At the r2SCAN meta-GGA level, trigonal AlGeO3 (#162) shows a lattice thermal conductivity in its best direction at 300 K by the Boltzmann equation in r2SCAN of 50.64 W/(m K). According to r2SCAN meta-GGA, BaCd4Ge2 (Cmmm) has an energy of formation of -0.30 eV/atom. At the r²SCAN+rVV10 level, rhombohedral lutetium bismuth telluride (LuBiTe3) (#160) shows a density of 7.57 g/cm³, an energy above competing phases of 23 meV/atom and a cohesive energy of 3.82 eV/atom. At the r²SCAN+rVV10 level, the perovskite HfBaS3 (100) surface shows a surface energy of 0.79 J/m2. At the r2SCAN meta-GGA level, orthorhombic zinc zirconium nitride (ZnZrN2) (#33) shows a bulk modulus of 143 GPa. According to HSE06, on the structure from r²SCAN+U, of the electrons alone, at long wavelengths, Ni5ZrO4(BO3)2 (Pmc21) has a birefringence of 0.019 and a refractive index of 2.014. At the r2SCAN meta-GGA level, tetragonal Pd-Cu compound Pd4Cu (#87) shows a largest atomic moment of 0.31 μB, a magnetisation of 0.20 T, a size of the spin polarisation at Fermi level of 59 % and a lead of parallel spins over the best other order of 8 meV per magnetic atom. According to r2SCAN meta-GGA, the tetragonal Pd-In-Al compound Pd5InAl2 (114) surface (#139) has a work function of 4.74 eV. According to r2SCAN meta-GGA, the triclinic Al17O21N3 (010) surface (#1) has a surface energy of 1.70 J/m2. According to r2SCAN meta-GGA, rhombohedral copper platinum sulfide (Cu3Pt3S8) (#166) has an energy of formation of -0.39 eV/atom. According to HSE06 hybrid DFT, tetragonal Bi4Ba8H2O (#139) has a computed least direct gap of 1.07 eV, a density of 6.13 g/cm³ and an energy above competing phases of 6 meV/atom. At the r2SCAN meta-GGA level, KBa2Nb3O9 (P-3m1) shows a phonon-limited resistivity at 300 K along the best direction in r2SCAN, with any correction for spin-orbit coupling of 14.06 μΩ cm. In experiments on HfO2 (monoclinic, P21/c), the band gap is 6.0 eV (approximate). According to DD-r²SCANH with spin-orbit coupling, HfO2 (Pbcn) has a computed band gap of 7.37 eV. At the r2SCAN meta-GGA level, rhombohedral Sr6ScGaB6O18 (#148) shows a net moment of 0.00 μB/atom. According to r2SCAN meta-GGA, tetragonal strontium zinc nitride (Sr2ZnN2) (#139) has a bulk modulus of 73 GPa. As measured, MgBr2 (P-3m1) has a formation enthalpy of -121.7 kcal/mol, or -1.759 eV/atom. At the HSE06+D3 level, MgBr2 (Ibam) shows an energy of formation of -1.53 eV/atom. According to r2SCAN meta-GGA, monoclinic lutetium uranium oxide (Lu2UO6) (#13) has a net moment of 0.00 μB/atom. According to r2SCAN meta-GGA, the (10-10) face of rhombohedral lutetium bismuth oxide (LuBi3O6) (#148) (remark: perhaps lowered by a distortion) has a surface energy of 0.39 J/m2. When SiS2 (I-42d) is measured, the volume is 21.34 Å³/atom (diffraction). According to r²SCAN+rVV10, CdI2-type SiS2 has a volume of 18.3 Å³/atom. At the r²SCANh level, Li2SnSe3 (Cc) shows a static permittivity of 7.8. When Bi2WO6 (orthorhombic Aurivillius, Pca21) is measured, the highest zone-centre phonon is 816 cm⁻¹ (powder, 300 K, Raman). At the r2SCAN meta-GGA level, orthorhombic bismuth tungsten oxide (Bi2WO6) (#41) shows a highest vibration at Γ, without the longitudinal shift of 986 cm⁻¹, a share of the strongest infrared line between 770 and 1250 cm⁻¹ in the strength of all of 1 %, a strength of the strongest infrared line between 770 and 1250 cm⁻¹ of 66 km/mol per formula unit, a strength per volume of all the infrared lines between 770 and 1250 cm⁻¹ of 0.953 km/mol per Å³ and a strongest infrared line between 770 and 1250 cm⁻¹ of 797 cm⁻¹. At the r²SCAN+rVV10 level, rhombohedral Mg4TeSe2S (#166) shows a density of 4.11 g/cm³, an energy above competing phases of 54 meV/atom and a cohesive energy of 3.65 eV/atom. According to r²SCANh, orthorhombic Hg2AgBSe4 (#31) has a net moment of 0.00 μB/atom. According to r²SCAN+rVV10, the (130) face of orthorhombic sodium nickel oxide (Na2NiO2) (#36) (no spin) has a surface energy of 1.13 J/m2.